Calculated properties

We ran r2SCAN on ScCuSi [P-6m2, no. 187] and found that its volume is 15.6 Å³/atom. We ran r2SCAN on CsAgO [I4/mmm, no. 139] and found that its volume is 27.1 Å³/atom. Measurements on it find a volume of 26.96 Å³/atom (diffraction). When CeIrAl4Si2 [P4/mmm, no. 123] is calculated with r2SCAN, the volume is 18.0 Å³/atom. When Sc3AsS3 [Pc] is calculated with r2SCAN, the volume is 21.3 Å³/atom. When CoRhF6 [R-3] (no spin) is calculated with r2SCAN, the volume is 10.8 Å³/atom. We ran r²SCANh on lithium calcium aluminium fluoride (LiCaAlF6) [P312, no. 149] and found that its volume is 11.5 Å³/atom. Experiment gives LiCaAlF6 (P-31c) a volume of 11.63 Å³/atom (diffraction). We ran HSE06 on elpasolite K2LiScF6 and found that its volume is 13.7 Å³/atom. When BaCu2(BO3)2 [I4/mcm, no. 140] is calculated with r2SCAN, the volume is 13.7 Å³/atom. We ran r2SCAN on germanium disulphide (GeS2) [Fdd2, no. 43] and found that its volume is 26.8 Å³/atom. When GeS2 (Fdd2) is measured, the volume is 24.82 Å³/atom (diffraction). We ran r²SCAN+rVV10 on vanadium(IV) chloride (VCl4) [P2/m, no. 10] and found that its volume is 23.1 Å³/atom. When BaPbTi2O6 [R3m] is calculated with r2SCAN, the volume is 12.8 Å³/atom. We ran r²SCAN+rVV10 on Ta6C3S [R-3m, no. 166] and found that its volume is 14.2 Å³/atom. We ran r²SCANh on α-PbO2-type titanium(IV) oxide and found that its volume is 10.1 Å³/atom. In the lab, TiO2 (P42/mnm) shows a volume of 10.39 Å³/atom (300 K, diffraction). When Cs2NaBiCl6 [Fm-3m] is calculated with r2SCAN, the volume is 32.2 Å³/atom. Measurements on it find a volume of 31.87 Å³/atom (298 K, diffraction). We ran r2SCAN on Ra2AgO3 [P4_2/mmc, no. 131] and found that its volume is 19.9 Å³/atom. When KBaBi [Pnma, no. 62] is calculated with r²SCAN+rVV10, the volume is 42.1 Å³/atom. We ran r2SCAN on Zn2VN3 [Cmc21] and found that its volume is 11.5 Å³/atom. When LuRh3In2 [P6/mmm, no. 191] is calculated with r2SCAN, the volume is 19.1 Å³/atom. We ran PBE on Eu2BrCl3 [Pmn2_1, no. 31] and found that its volume is 26.9 Å³/atom. We ran r2SCAN on Hf2Ni [Pnma] and found that its volume is 18.2 Å³/atom. When Hf2Ni (I4/mcm) is measured, the volume is 17.95 Å³/atom (diffraction). We ran PBEsol on Cs2NaInF6 [Fm-3m] and found that its volume is 17.5 Å³/atom. In the lab, it shows a volume of 17.65 Å³/atom (diffraction). When ScMoB3 [Cmcm] is calculated with r2SCAN, the volume is 9.9 Å³/atom. When K3InBr4 [Pm-3m, no. 221] is calculated with r2SCAN, the volume is 36.1 Å³/atom. When arsenious oxide (As2O3) [Pc, no. 7] is calculated with r²SCAN+D4, the volume is 16.0 Å³/atom. As measured, As2O3 (P21/c) has a volume of 15.41 Å³/atom (diffraction). We ran r²SCAN+rVV10 on CsAc2CuS4 [Cmcm, no. 63] and found that its volume is 29.0 Å³/atom. When Mg3TeS2 [P4_2/mnm, no. 136] is calculated with r2SCAN, the volume is 27.1 Å³/atom. When Ta2V3Os3 [Pm, no. 6] is calculated with r2SCAN, the volume is 14.8 Å³/atom. When sodium tetrathiosilicate (Na4SiS4) [P-42_1c, no. 114] is calculated with r²SCAN+rVV10, the volume is 21.6 Å³/atom. When Na2BaPb [Fm-3m, no. 225] is calculated with r²SCAN+rVV10, the volume is 31.0 Å³/atom. When CsCu2F7 [P4/mmm, no. 123] is calculated with r2SCAN, the volume is 14.6 Å³/atom. We ran PBE on CrCoB2 [I-4m2, no. 119] and found that its volume is 8.1 Å³/atom. When aurous bromide (AuBr) [P4_2/ncm, no. 138] is calculated with r²SCAN+rVV10, the volume is 27.2 Å³/atom. In experiments on it, the volume is 28.02 Å³/atom (diffraction).